## Sc2SiTe5 (C2/m)
r²SCAN+rVV10 results
ΔE_f: -0.92 eV per atom

## La2MnIrN4 (Pnma)
r2SCAN results
computed band gap: 0.00 eV

## SrCu2O2 (I41/amd), nonmagnetic calculation
r2SCAN results
average volume per atom: 14.6 Å3/atom

## Al4GeO8 (C2/m)
HSE06 results
computed band gap: 5.99 eV

## Cu5ScO4 (Pc)
r2SCAN results
average volume per atom: 11.5 Å3/atom

## ReCoCu2AuGe (C2/m)
r2SCAN results
ρ: 12.94 g/cm3
energy above the lowest-energy combination of other phases: 83 meV atom⁻¹
cohesive energy E_c: 4.53 eV per atom
DOS at E_F: 0.43 per eV per atom

## AgCuAl2O4 (P-6m2)
AFQMC on cohesion (with the RPA's size correction) results
atomisation energy per atom calculated with AFQMC: 5.32 eV per atom
fraction of the cohesive energy due to electron correlation: 37 %

## V3BC2 (Cmcm)
r2SCAN results
ρ: 5.76 g/cm3
energy above the lowest-energy combination of other phases: 45 meV atom⁻¹
cohesive energy E_c: 6.56 eV per atom
DOS at E_F: 0.46 per eV per atom

## TiNb2O4 (Pm)
r²SCAN+U results
remark: the magnetic order is undecided
maximum magnetic moment on an individual atom: 1.03 Bohr magnetons
magnetization: 0.10 T
magnitude of the spin polarisation of the Fermi-level density of states: 14 %
min(E_non-FM) − E_FM: -12 meV per magnetic atom

## Ti2Nb7MoTe12S4 (P-6m2), double counting: fixed, bands: r2scan, kelvin: 600
r²SCAN+DMFT at 600 K with a fixed double counting, paramagnetic results
E_g (DMFT, paramagnetic): 0.0 eV
DMFT long-time local moment along one axis in the paramagnetic state, maximum over sites: 0.96 Bohr magnetons
maximum root-mean-square z component of the instantaneous local moment in DMFT: 1.79 Bohr magnetons

## SrMnRuO5 (C2)
r2SCAN results
maximum magnetic moment on an individual atom: 3.03 Bohr magnetons
magnetization: 0.00 T
min(E_non-FM) − E_FM: -137 meV per magnetic atom

## YNbF6 (C2/m)
r2SCAN results
magnetic moment per atom: 0.25 μB/atom

## MgIn2S4 (Fd-3m)
r2SCAN results
average volume per atom: 22.5 Å3/atom
lab value: volume 21.80 Å³/atom (diffraction)

## CsRb5Te3 (Pnma)
PBEsol results
magnetic moment per atom: 0.00 μB/atom

## Au2MoO4(CO2) (I-42m)
r²SCAN+rVV10 results
ρ: 6.13 g/cm3
energy above the lowest-energy combination of other phases: 168 meV atom⁻¹
cohesive energy E_c: 4.96 eV per atom

## Ag2CaWS4 (P-1)
the learned potential PET-MAD, at its own relaxed structure and not DFT's results
MLIP-relaxed volume: 20.91 Å3/atom
E_f (MLIP energies, MLIP-relaxed geometries): -0.959 eV per atom
ML-potential decomposition energy (negative if stable, all structures relaxed with the same potential): 41 meV atom⁻¹

## Mg3Fe9O16 (P1)
r²SCAN+U results
ΔE_f: -1.98 eV per atom

## Ag2CuSO3F4 (P1)
r2SCAN results
average volume per atom: 13.8 Å3/atom

## CoPd5Pb2Bi2Se4 (C2)
PBEsol results
remark: the magnetic order is undecided
maximum magnetic moment on an individual atom: 0.66 Bohr magnetons
magnetization: 0.00 T
magnitude of the spin polarisation of the Fermi-level density of states: 0.00 %
min(E_non-FM) − E_FM: -2 meV per magnetic atom

## MgTiCo2B8 (Amm2)
r2SCAN results
shear modulus G: 160 GPa
Young's modulus (Y): 392 GPa

## W2NiCu (I4/mmm)
r2SCAN results
magnetic moment per atom: 0.00 μB/atom

## Gd3Nb4O3 (C2/m)
r2SCAN results
ΔE_f: -1.78 eV per atom

## MnWO4 (I41md)
r²SCAN+U results
ΔE_f: -2.16 eV per atom
lab value: MnWO4 (P2/c): formation enthalpy -1305.4 kJ/mol, or -2.2549 eV/atom (298 K)

## NiPd5Se (P4/mmm)
r2SCAN results
ρ: 10.21 g/cm3
energy above the lowest-energy combination of other phases: 39 meV atom⁻¹
cohesive energy E_c: 4.05 eV per atom
DOS at E_F: 0.47 per eV per atom

## Hf3CdB4 (P-6m2)
r2SCAN results
ρ: 11.15 g/cm3
energy above the lowest-energy combination of other phases: 23 meV atom⁻¹
cohesive energy E_c: 6.42 eV per atom
DOS at E_F: 0.22 per eV per atom

## Sr2TiVN4 (P4mm), (001) face
r2SCAN results
remark: may be polar
surface energy per unit area: 0.71 J/m2

## SrLa2CuO5 (P4/mmm)
r2SCAN results
average volume per atom: 14.9 Å3/atom

## BiZn2RhO5 (Cmcm)
r²SCAN+rVV10 results
computed band gap: 0.00 eV

## Ni2VGe (P63/mmc)
r2SCAN results
magnetic moment per atom: 0.00 μB/atom

## Ni2B (Fddd)
r2SCAN results
magnetic moment per atom: 0.00 μB/atom

## Be3(BO3)2 (R-3c)
G₀W₀@r²SCAN results
computed G0W0+SOC direct band gap: 7.42 eV
computed difference between the direct and fundamental band gaps (G0W0+SOC): 0.00 eV

## Au6AlSi (P-1)
r2SCAN results
average volume per atom: 18.1 Å3/atom